Computed values

GGA-PBEsol gives Ag2Cu7 in P-31m (remark: doubtful) a density of states within about 0.2 eV of the Fermi energy of 0.267 states/eV per atom.

HSE12s predicts that RhYC in P42/mmc has a lowest zone-center optical phonon frequency (negative if imaginary) of 93.57 1/cm.

GGA-PBEsol gives Pb2GeO4 in I4/mmm (on the lattice of Ca2GeO4) a median of the energy distribution of optical transitions of 6.141 eV.

rVV10 predicts that C16H4Cl4N4 in P-1 (at 0.5 GPa) (remark: doubtful) has an electron effective mass m* of 2.75 mₑ.

GGA-PBEsol predicts that PbSn3O8 in Pm (+2% biaxial strain in the (001) plane, other dimensions held) has a median of the energy distribution of optical transitions of 5.752 eV, a total energy per atom referenced to zero strain of 8.600 meV/atom and an average in-plane normal stress (+ tensile, − compressive) of 5.751 GPa.

GGA-PBEsol gives CuGe2SSe2 in P3m1 a density of states within about 0.4 eV of the Fermi energy of 0.338 states/eV per atom.

Experiment gives C8H7Cl4N2O2 (P21/m) at ambient pressure a volume of 11.99 Å³/atom (100 K, diffraction). r2SCAN+D3(BJ) gives C8H7Cl4N2O2 in P21/m (at 3 GPa) an average volume per atom of 10 Å^3/atom.

PET-OMat-S (machine-learned potential) gives MoFeIrGe in F-43m (remark: not the ground state) an average volume per atom of 14 Å^3/atom.

r²SCAN predicts that Ni3Co4Ru in Pmmm has a density of states within about 0.2 eV of the Fermi energy of 0.842 states/eV per atom, a degree of spin polarisation around EF of -52.46 % and a maximum local spin moment of 1.963 Bohr magnetons.

SevenNet-0 (machine-learned potential) gives Sn4Ga3AlO14 in P1 a bulk modulus B0 of 94 GPa.

HSE gives InAg2SbSe4 in I-4m2 (+1% biaxial strain in the (001) plane) a calculated band gap Eg of 0.0 eV.

GGA-PBEsol gives Ir2PtCo2Mn3 in Fmm2 (remark: not the ground state) an average volume per atom of 12 Å^3/atom.

PET-OMat-S (machine-learned potential) predicts that GaNiIrSc in P63mc (remark: without LO-TO splitting) has a highest optical phonon frequency at Γ of 232 1/cm.

GGA-PBEsol gives Ni5Mn4 in I4/mmm (-3% biaxial strain in the (001) plane) (remark: not the ground state) an average volume per atom of 11 Å^3/atom.

HSE06+BSE gives ZnN6 in C2 a lowest direct exciton binding energy of 2.626 eV and a photon energy of the first optically allowed exciton resonance of 4.211 eV.

HSE predicts that ScPt6Ag in P4/mmm has a density of states within about 0.2 eV of the Fermi energy of 0.749 states/eV per atom.

r2SCAN+rVV10 predicts that Sn2GaNi4Sb in I4/mmm has a density of states within about 0.2 eV of the Fermi energy of 0.633 states/eV per atom.

HSE06+D3 gives C4H6O2 in P21/c (at 3 GPa) a calculated band gap Eg of 6.7 eV.

r²SCAN predicts that N3Cl in Cmc21 (at 4 GPa) has an electron effective mass m* of 1.18 mₑ.

r²SCAN gives Zn5CuO6 in P3m1 an average volume per atom of 12 Å^3/atom.

GGA-PBEsol gives Ba2Cu4Zn3Ga in P-4m2 a formation energy from the elements of -0.1 eV atom⁻¹.

HSE12 predicts that Na5InF8 in R-3m has a calculated band gap Eg of 7.3 eV.

r2SCAN+D3(BJ)-ATM predicts that C10H4Cl2N4Te4 in P21/c has a formation energy from the elements of 0.2 eV atom⁻¹.

GGA-PBEsol predicts that NiPtIr2 in Cmcm has an average volume per atom of 14 Å^3/atom.